formula & space group & system & theory & remark & top zone-centre optical mode [cm-1] & experiment \\
\hline
Rb$_{4}$KH$_{5}$ & #166 & - & LDA & without LO-TO splitting & 776 & - \\
BaBi & P$\bar{6}$m2, No. 187 & - & SG4 & without LO-TO splitting & 100 & - \\
LaNiRuSi2 & I-4m2 & on the lattice of LaNiRuGe2 & PBEsol & without LO-TO splitting & 370 & - \\
Co$_{5}$In & P$\bar{6}$2m, No. 189 & - & r²SCAN & doubtful: the result may have an error that comes from the set-up or the analysis; without LO-TO splitting & 272 & - \\
cubic MgO$_{2}$ & - & - & WC & without LO-TO splitting & 891 & - \\
C$_{2}$CaN$_{2}$Se$_{2}$ & C2/c, No. 15 & - & r²SCAN & doubtful: the cell may not be fully relaxed; without LO-TO splitting & 2074 & - \\
SeZn & R3m, No. 160 & biaxially strained by +1% in the (0001) plane & HSE06 & without LO-TO splitting & 234 & unstrained SeZn (zinc blende, F-43m): highest zone-centre phonon 205 cm⁻¹ (powder, 300 K, Raman scattering) \\
Al$_{3}$IrPtRh & P4mm, No. 99 & - & PET-OMAD-S (machine-learned potential) & without LO-TO splitting & 377 & - \\
Ag$_{2}$PbSe$_{4}$Zn & I$\bar{4}$, No. 82 & - & LDA & without LO-TO splitting & 215 & - \\
CuGaV$_{2}$ & Pmmm, No. 47 & - & r²SCAN & without LO-TO splitting & 295 & - \\
CaI$_{6}$MgV & P312, No. 149 & biaxially strained by +2% in the (0001) plane & r2SCAN+D3(BJ) & without LO-TO splitting & 218 & - \\
WC-type MoP & - & biaxially strained by -3% in the (11$\bar{2}$0) plane & PBEsol & without LO-TO splitting & 436 & unstrained MoP (P-6m2): highest zone-centre phonon 409 cm⁻¹ (single crystal, Raman at room temperature) \\